| Crystal | Symmetry | Case | Method | Remark | Result | measured |
|---|---|---|---|---|---|---|
| GaYSr | P4/nmm, tetragonal | - | r²SCAN | - | density of states within about 0.4 eV of the Fermi level 0.464 states/eV per atom | - |
| SnIn(110) | I4₁/amd, tetragonal | 5.1 Å thick | r²SCAN | - | mean distance to the nearest neighbour 3.206 Å; distance between the film's outermost nuclei 3.679 Å; shortest distance between two atoms 3.149 Å | - |
| AgH₃NBr(010) | P2₁/m, monoclinic | 5.9 Å thick | PBEsol | - | surface energy 0.11 J/m² | - |
| α-magnesium dichloride | - | isolated sheet, N = 2 layers | GW (G0W0 from r²SCAN) | doubtful | calculated smallest direct gap 9.422 eV | bulk MgCl2 (R-3m): band gap = 7.5 eV (estimated from Cl K X-ray emission and absorption spectra) |